DFT results

crystal & symmetry & case & theory & remark & result & expt. \\
\hline
monoclinic ordered Al0.5Ga0.5P0.75As0.25 & Pm & at 1 GPa & GGA-PBE & doubtful & electron effective mass m* 0.30 m_e & - \\
FeI2 & - & sheet, +1.2% biaxial strain in its plane & HSE03 & - & calculated VBM–CBM gap 0.00 eV & - \\
HfMoSeTe3 & P3m1 & -1% biaxial strain in the (0001) plane & rev-vdW-DF2 & - & volume per atom 26.0 Å³/atom & - \\
rutile hafnia & - & at 3 GPa & GGA-PBE & - & volume per atom 12.5 Å³/atom & HfO2 (P21/c) at ambient pressure: volume 11.53 Å³/atom (diffraction) \\
orthorhombic CuSbF2Br2 & Pmn21 & - & r²SCAN & - & calculated VBM–CBM gap 1.01 eV & - \\
tetragonal Fe (iron) & I4/mmm & +1.2% uniaxial strain along [001] & GGA-PBE & - & average strain perpendicular to the loading direction -0.197 % & - \\
cubic LuAg & Pm-3m & - & WC & without LO-TO splitting & top zone-centre optical mode 122 cm^-1 & - \\
scheelite hafnium germanate & - & +3% biaxial strain in the (001) plane & GGA-PBE & doubtful & reciprocal of the direction-averaged inverse hole effective mass 0.917 m_e & - \\